DFT results

MACE-MPA-0 (machine-learned potential) run on Ni6BGa2 in P-62m finished: Hill shear modulus = 69.79 GPa, Hill-averaged Young's modulus = 184.3 GPa, elastic stiffness constant C11 = 258.0 GPa, elastic stiffness constant C12 = 128.7 GPa, elastic stiffness constant C13 = 143.4 GPa, elastic stiffness constant C33 = 202.5 GPa
EAM (force field) run on CoCuPt2 in No. 160 finished: Hill shear modulus = 59.34 GPa, Hill-averaged Young's modulus = 161.4 GPa, elastic stiffness constant C11 = 299.1 GPa, elastic stiffness constant C12 = 163.4 GPa, elastic stiffness constant C13 = 132.3 GPa, elastic stiffness constant C33 = 284.0 GPa
PET-OMat-S (machine-learned potential) run on MnO6Ti2Zr in No. 146 finished: Hill shear modulus = 59.07 GPa, Hill-averaged Young's modulus = 159.0 GPa, elastic stiffness constant C11 = 268.4 GPa, elastic stiffness constant C12 = 149.1 GPa, elastic stiffness constant C13 = 124.8 GPa, elastic stiffness constant C33 = 224.2 GPa
PET-OMAD-S (machine-learned potential) run on BC8 Si finished: Hill shear modulus = 38.79 GPa, Hill-averaged Young's modulus = 101.0 GPa, energy relative to the Cmcm phase = 23.05 meV atom⁻¹, isotropic Poisson ratio (VRH) = 0.302, empirical Vickers hardness estimate = 5.858 GPa, polycrystalline P-wave velocity = 7.253 km s⁻¹ [measured: Si (Fd-3m): shear modulus 65.97 GPa (298 K, quasi-isotropic), microindentation hardness 1150 kgf/mm²; Si (amorphous): Poisson's ratio 0.22 (298 K); Si (diamond structure, Fd-3m): longitudinal speed of sound 8433 m/s; Si (phase not stated): Young's modulus 160 GPa (membrane material)]
PET-OMat-S (machine-learned potential) run on CHfN2Nb2 in No. 156 finished: Hill shear modulus = 131.2 GPa, Hill-averaged Young's modulus = 338.0 GPa, elastic stiffness constant C11 = 438.5 GPa, elastic stiffness constant C12 = 150.1 GPa, elastic stiffness constant C13 = 212.1 GPa, elastic stiffness constant C33 = 367.5 GPa
MACE-MPA-0 (machine-learned potential) run on Cd4S3Te5Zn4 in No. 156 finished: Hill shear modulus = 13.04 GPa, Hill-averaged Young's modulus = 35.42 GPa, elastic stiffness constant C11 = 55.76 GPa, elastic stiffness constant C12 = 36.21 GPa, elastic stiffness constant C13 = 27.24 GPa, elastic stiffness constant C33 = 82.37 GPa
PET-OMAD-S (machine-learned potential) run on alpha-Sn in No. 227 finished: Hill shear modulus = 18.46 GPa, Hill-averaged Young's modulus = 48.27 GPa, elastic stiffness constant C11 = 57.79 GPa, elastic stiffness constant C12 = 33.84 GPa, elastic stiffness constant C44 = 24.66 GPa, isotropic Poisson ratio (VRH) = 0.308 [measured: C11 69 GPa (inelastic neutron scattering), C12 29 GPa (diamond), C44 36.2 GPa (gray tin, 300 K); Sn (I41/amd): shear modulus 19 GPa (single crystal), Poisson's ratio 0.33 (293 K, annealed); Sn (body-centred tetragonal, I41/amd): Young's modulus 55 GPa]
PET-MAD-S 1.6 (machine-learned potential) run on AsAuCu2Te4 in No. 111 finished: Hill shear modulus = 11.04 GPa, Hill-averaged Young's modulus = 30.97 GPa, elastic stiffness constant C11 = 65.60 GPa, elastic stiffness constant C12 = 48.40 GPa, elastic stiffness constant C13 = 46.35 GPa, elastic stiffness constant C33 = 63.43 GPa
PBE run on cubic F6ZnZr finished: Hill shear modulus = 29.07 GPa, Hill-averaged Young's modulus = 77.68 GPa, elastic stiffness constant C11 = 161.6 GPa, elastic stiffness constant C12 = 37.45 GPa, elastic stiffness constant C44 = 16.53 GPa
PET-OMat-S (machine-learned potential) run on YReIr2Si2 in Cmmm finished: Hill shear modulus = 94.15 GPa, Hill-averaged Young's modulus = 244.5 GPa, isotropic Poisson ratio (VRH) = 0.298, polycrystalline P-wave velocity = 5.242 km s⁻¹, shear sound speed (polycrystalline) = 2.809 km s⁻¹, Debye temperature derived from elastic moduli = 366.1 K
SevenNet-l3i5 (machine-learned potential) run on Br3Cs2Rb in No. 139 finished: Hill shear modulus = 3.13 GPa, Hill-averaged Young's modulus = 8.51 GPa, elastic stiffness constant C11 = 14.46 GPa, elastic stiffness constant C12 = 12.22 GPa, elastic stiffness constant C13 = 3.81 GPa, elastic stiffness constant C33 = 23.46 GPa
SevenNet-l3i5 (machine-learned potential) run on MgPtZn in No. 74 finished: Hill shear modulus = 35.82 GPa, Hill-averaged Young's modulus = 97.79 GPa
MEAM (force field) run on AgZr in No. 221 finished: Hill shear modulus = 30.42 GPa, Hill-averaged Young's modulus = 83.39 GPa, energy relative to the P4/nmm phase = -33.01 meV atom⁻¹, isotropic Poisson ratio (VRH) = 0.371
SevenNet-l3i5 (machine-learned potential) run on As2In5P3 in No. 160 finished: Hill shear modulus = 27.83 GPa, Hill-averaged Young's modulus = 71.12 GPa, elastic stiffness constant C11 = 92.81 GPa, elastic stiffness constant C12 = 35.47 GPa, elastic stiffness constant C13 = 30.83 GPa, elastic stiffness constant C33 = 99.82 GPa
PBE run on wurtzite CdS finished: Hill shear modulus = 17.20 GPa, Hill-averaged Young's modulus = 46.63 GPa, elastic stiffness constant C11 = 78.49 GPa, elastic stiffness constant C12 = 45.18 GPa, elastic stiffness constant C13 = 37.83 GPa [measured: shear modulus 15 GPa (hexagonal, 293 K, polycrystal average from single-crystal data), Young's modulus 42 GPa (hexagonal, 293 K, polycrystal average from single-crystal data), C11 83.1 GPa (wurtzite), C12 58.1 GPa (hexagonal, single crystal), C13 46.2 GPa (hexagonal, single crystal, constant electric field)]
SevenNet-l3i5+D3(BJ) (machine-learned potential) run on BiSbSe2Te in No. 160 finished: Hill shear modulus = 15.82 GPa, Hill-averaged Young's modulus = 40.99 GPa, elastic stiffness constant C11 = 66.56 GPa, elastic stiffness constant C12 = 27.85 GPa, elastic stiffness constant C13 = 24.49 GPa, elastic stiffness constant C33 = 33.79 GPa